Computed values

Within HSE06, trigonal B₁₃O₆S₉ in P321 is found to have a theoretical band gap Eg of 4.01 eV.
Within r2SCAN, ZrNiAg2 in Pmmm is found to have a ρ_calc of 8.93 g/cc, an energy relative to the most stable decomposition products of 24 meV/atom and a density of states at the Fermi level of 0.51 per eV per atom.
tetragonal Ac₂CoN₂ in I4/mmm was studied in PBEsol, where its maximum local magnetic moment equals 1.11 μB, its saturation magnetization equals 0.17 T, its abs((N_↑ − N_↓)/(N_↑ + N_↓)) at EF equals 65 % and its energetic preference for ferromagnetism over the lowest-lying alternative ordering equals 8 meV per magnetic atom.
Ni3AlSn in Cmc21 was studied in r2SCAN, where its cell volume per atom equals 13.4 Å^3/atom.
LaTh2As3Te in P212121 was studied in r2SCAN+rVV10, where its E_f equals -1.58 eV/atom.
orthorhombic CsBi₂CuS₄ in Cmc2₁ was studied in r2SCANh, where its cell volume per atom equals 27.1 Å^3/atom. In experiments on CsBi2CuS4 (Cmc21), the volume is 26.35 Å³/atom (diffraction).
CsMoO3F in P-421m was studied in HSE06 with spin-orbit coupling, where its theoretical band gap Eg equals 2.91 eV.
Within r2SCAN+U, by a search for non-collinear orders, Li4Mn8Fe3AlO16 in P-4m2 is found to have a total magnetic moment allowing for noncollinear order of 6.93 μB per formula unit.